LiAlSnPbO6 (space group R3) | mBEEF | E_form: -2.03 eV atom⁻¹
Ti6MoFe (space group I4/mmm), +2.25% uniaxial strain along [001], other dimensions held | GGA-PBEsol | density of states within about 0.2 eV of the Fermi energy: 1.390 states/eV per atom | strain energy per atom: 3.213 meV/atom | σ_uniaxial (tensile > 0): 4.061 GPa
CaAgBi (space group P4/nmm) | PET-OMat-S (machine-learned potential) | Voigt–Reuss–Hill shear modulus: 15.32 GPa | VRH Young's modulus: 40.60 GPa | c11: 69.00 GPa | c12: 13.62 GPa | c13: 30.67 GPa | c33: 62.12 GPa
CoPt7 (space group Fm-3m) | MEAM (force field) | polycrystalline longitudinal sound velocity: 4.244 km/s | shear sound speed (polycrystalline): 1.865 km/s | elastic-constant Debye temperature TD: 255.8 K
ordered HgSe0.75Te0.25 (space group R3m), +2% biaxial strain in the (0001) plane | Stillinger-Weber (force field) | strain energy per atom: 5.625 meV/atom | ⟨σ∥⟩ (tension positive): 1.521 GPa
Y2Hg2In (space group P4/mbm), -4.5% biaxial strain in the (100) plane, other dimensions held | r²SCAN | mean nearest-neighbour (NN) spacing: 2.894 Å | min. In–1NN distance: 2.967 Å | largest In–ligand distance in the first coordination shell: 3.109 Å
InBr (space group Cmcm), -3% biaxial strain in the (010) plane | AM05 | lowest zone-center optical phonon frequency (negative if imaginary): 26.72 cm^-1
Zr3TiSe (space group Pm-3m) | N12 | density of states within about 0.2 eV of the Fermi energy: 1.038 states/eV per atom
K2CdGeSe3S (space group Cmc21) | GGA-PBEsol | average volume per atom: 26.2 Å³ per atom
Bi2Ge3O9 (space group P63/m) | r²SCAN | average volume per atom: 15.0 Å³ per atom [lab value: volume = 14.86 Å³/atom (diffraction)]
Ti2Mn2Ir2GaAl (space group P-4m2) | GGA-PBEsol | average volume per atom: 13.3 Å³ per atom
Zr5Cu3 (space group P4/mmm), +0.5% biaxial strain in the (001) plane | MACE-MPA-0 (machine-learned potential) | strain energy per atom: 0.272 meV/atom | ⟨σ∥⟩ (tension positive): 0.465 GPa
Ta4ReWMnV (space group Pmm2) | GGA-PBEsol | average volume per atom: 15.5 Å³ per atom
ScGe2SbTe5 (space group P3m1), +2% biaxial strain in the (0001) plane | HSE | calculated minimum vertical band gap: 0.689 eV
CaCuO2 (space group Cmmm), -3% biaxial strain in the (010) plane | GGA-PBEsol | average volume per atom: 11.0 Å³ per atom
RuO4 (space group C2/c), -3% biaxial strain in the (100) plane, other dimensions held | r²SCAN+D3(BJ) | conduction-band effective mass: 2.27 m_0